DFT results

trigonal Mg5SrP4 (space group P-3m1) was studied in DFT (PBEsol), where its formation energy from the elements equals -0.81 eV atom⁻¹.
F substituting for O (next to 1 Pt and 2 Sn) in SnPtO4 (space group I41md) (1 in 16) was studied in HSE06 hybrid DFT (remark: doubtful: two programs disagree under PBEsol), where its computed energy gap between occupied and unoccupied states equals 1.767 eV, its net spin magnetic moment per cell equals 1 μ_B and its maximum local spin moment equals 0.567 μ_B.
Within rev-vdW-DF2, the (11-20) surface of MgZn4S3Te2 (space group R3m) (8.0 Å film) is found to have an E_vac − E_VBM of 5.78 eV.
the (110) tetragonal Hf3P surface (space group I-4) (film thickness 15.0 Å) was studied in optB88-vdW (remark: doubtful: it includes the strain energy of another functional's geometry), where its surface formation energy equals 2.04 J/m².
The (001) surface of Co4PtNi8 (space group C2/m) (10.2 Å film) was studied in EAM (force field), where its surface formation energy equals 2.27 J/m².
Within HSE06 hybrid DFT, the (100) orthorhombic NiZrGe surface (space group Pnma) (film thickness 13.0 Å) is found to have a DOS near EF (about ±0.2 eV) of 0.273 states/eV per atom.
Within optPBE-vdW, a neutral Sr vacancy defect (v_Sr) in monoclinic CuRuSrO5 (space group C2/c) (32-atom supercell, referenced to the pure elements) (remark: doubtful: it includes the strain energy of another functional's geometry) is found to have a formation energy E_f of 7.70 eV.
Within DFT (PBEsol), monoclinic ordered Sc0.2In0.4Al0.4N (space group Cm) is found to have an effective mass of electrons of 0.26 m_0.
A film with its surfaces parallel to the (110) planes of AlZr3N (around 10 angstroms thick, outermost aluminum swapped out for gallium) was studied in HSE06 hybrid DFT, where its workfunction equals 3.19 eV.
Within r2SCAN meta-GGA, a neutral Zn vacancy in Mg2Cd2ZnTe5 (space group I-4m2) (50-atom cell, from the pure elements) is found to have a formation energy E_f of 3.12 eV.
Within SOGGA, orthorhombic ordered BaSi1.5Ge0.5 (space group Imm2) is found to have a cell volume per atom of 24.7 Å3/atom.
Experimentally, bulk BiPdGd (F-43m) has a band gap of 0.07 eV (polycrystal, thermal activation of resistivity above room temperature). Within HSE06 hybrid DFT, the (110) half-Heusler BiPdGd surface (film thickness 11.8 Å) is found to have a computed band gap of 0.00 eV.
Within N12, Ba2Sr2O3 (space group Cmm2) is found to have a computed band gap of 0.29 eV.
Sc replacing Ta (Sc_Ta) in double perovskite strontium aluminum tantalate (space group Fm-3m) (1 out of 4) was studied in r2SCAN meta-GGA, where its cell parameter a equals 7.815 Å, its doped-site bond distance d_avg, averaged over the 6 nearest neighbours equals 2.063 Å and its volume change per atom equals 1.091 %.
A film with its surfaces parallel to the (010) planes of Au5Sc (around 8 angstroms thick, outermost gold swapped out for platinum) was studied in DFT (PBEsol), where its mean nearest-neighbour distance equals 2.723 Å, its thickness between the outermost atoms equals 6.024 Å and its distance from a substituted site to the nearest host atom in the film equals 2.656 Å.
Experimentally, In0.75Ga0.25P (P63mc) has a band gap of 1.6 eV (nanostructure, 10 K, photoluminescence assigned to band-to-band emission). A neutral Ga vacancy defect (v_Ga) (site 1 of 2) in rhombohedral ordered In0.75Ga0.25P (space group R3m) (supercell of 48 atoms) was studied in HSE06 hybrid DFT, where its computed largest eigenvalue gap in the neighborhood of the Fermi level equals 0.720 eV and its computed energy gap between occupied and unoccupied states equals 0.000 eV.
Within optB88-vdW, the (100) surface of In5P3As2 (space group C2) (9.4 Å film) is found to have an electron affinity χ of 3.81 eV.
Within DFT (PBEsol), the (010) orthorhombic ZrLu2O5 surface (space group Cmcm) (film thickness 10.9 Å) is found to have a computed band gap of 3.08 eV.
Sn replacing In (Sn_In) (next to 3 Cu, 3 In and 8 Ni) in trigonal In4Cu3Ni5 (space group P3m1) (1 out of 12) was studied in DFT (PBEsol), where its DOS near EF (about ±0.4 eV) equals 0.555 states/eV per atom.
Ti replacing Cr (Ti_Cr) in rhombohedral Ga4Cr (space group R-3m) (1 out of 5) was studied in r2SCAN+rVV10, where its DOS near EF (about ±0.4 eV) equals 0.359 states/eV per atom.
Within DFT (PBEsol), the (101) tetragonal Co3Rh2 surface (space group I4/mmm) (film thickness 10.3 Å) is found to have a surface formation energy of 2.71 J/m².
Within DD-r2SCANH, I replacing Cl (I_Cl) in tetragonal ordered LiCl0.5Br0.5 (space group I-42d) (1 out of 8) is found to have a computed largest eigenvalue gap in the neighborhood of the Fermi level of 7.461 eV and a computed energy gap between occupied and unoccupied states of 7.461 eV.
Within DFT (PBEsol), the (110) surface of MgTaPt2 (space group P4/mmm) (10.1 Å film) (remark: doubtful) is found to have a DOS near EF (about ±0.2 eV) of 0.613 states/eV per atom.
Within DFT-LDA, the (001) monoclinic ordered In0.5Al0.5Se surface (space group C2/c) (film thickness 22.1 Å) is found to have a computed band gap of 0.68 eV.
Within DFT (PBEsol), Sb replacing W (Sb_W) in tetragonal tungsten digermanide (WGe2) (space group I4/mmm) (1 out of 9) is found to have a substitution energy of 3.69 eV.
Within r2SCAN meta-GGA, the (010) monoclinic ordered Ga0.5Al0.5P0.5Sb0.5 surface (space group Cm) (film thickness 10.2 Å) is found to have an electron affinity χ of 3.88 eV.
A two-dimensional crystal of monoclinic HfTeSe4 (space group C2/m) (3L) was studied in TASK (remark: doubtful), where its effective mass of electrons equals 0.19 m_0.
cubic CoIrTiSi (space group F-43m) was studied in r2SCAN meta-GGA (remark: not the ground state), where its cell parameter a equals 5.933 Å, its volumetric mass density equals 10.40 g/cm^3, its mean nearest-neighbour distance equals 2.569 Å and its min. internuclear distance equals 2.569 Å.
Within DFT (PBEsol), orthorhombic Zn3Ag4 (space group Cmmm) is found to have a DOS near EF (about ±0.4 eV) of 0.333 states/eV per atom.
Within TASK, a two-dimensional crystal of hexagonal Pb2KC2O6F (space group P6_3/mmc) (1 layer thick) is found to have an electron affinity χ of 0.68 eV.
Ta substituting for Hf in beta-HfMo2O8 (space group C2/c) (1 in 4) was studied in vdW-DF2 (remark: doubtful: it includes the strain energy of another functional's geometry), where its substitution energy equals 2.84 eV.
In experiments on undoped AgAlS2 (chalcopyrite, I-42d), the band gap is 3.13 eV. As replacing Ag (As_Ag) in trigonal silver thioaluminate (AgAlS2) (space group P3m1) (1 out of 9) was studied in DD-r2SCANH, where its computed largest eigenvalue gap in the neighborhood of the Fermi level equals 1.256 eV, its computed energy gap between occupied and unoccupied states equals 1.201 eV, its net spin magnetic moment per cell equals 2 μ_B and its maximum local spin moment equals 0.535 μ_B.